Ga2AlN3 in P3m1 | PBE | volume: 11.4 Å³/atom
Cd1 Ga1 In1 O4 in No. 160 | SevenNet-l3i5+D3(BJ) (machine-learned potential) | volume: 13.1 Å³/atom
Mg4 Se1 Te3 in No. 8, under biaxial strain of +3% in the (001) plane | PET-OMAD-S (machine-learned potential) | volume: 32.1 Å³/atom
O6 Pb1 Sc2 Ti1 in No. 155, at 3 GPa | r2SCAN | volume: 12.5 Å³/atom
zinc-blende GaBi in F-43m, +1.6% uniaxial strain along [001] | PBEsol | volume: 31.9 Å³/atom
B2 Mg1 O6 Zr1 in No. 148 | PBE | volume: 10.2 Å³/atom
alpha-Zn3P2 in P42/nmc, +1.6% uniaxial strain along [100] | PBE | volume: 18.9 Å³/atom; vs expt.: unstrained Zn3P2 (P42/nmc): volume = 18.59 Å³/atom (diffraction)
HfTiO4 in Pc, -0.75% uniaxial strain along [001] | r2SCAN | volume: 10.6 Å³/atom
Cd1 O2 Zn1 in No. 156, +2% axial strain in the [0001] direction | PET-OMat-S+D3(BJ) (machine-learned potential) | volume: 14.3 Å³/atom
TaW2 in Fmmm, -2.4% uniaxial strain along [001] | MACE-MPA-0 (machine-learned potential) | volume: 16.6 Å³/atom
Pb1 Re1 Se4 in No. 156, at 0.5 GPa | rev-vdW-DF2 | volume: 23.4 Å³/atom
Al1 In1 O3 in No. 167 | MACE-MPA-0 (machine-learned potential) | volume: 10.3 Å³/atom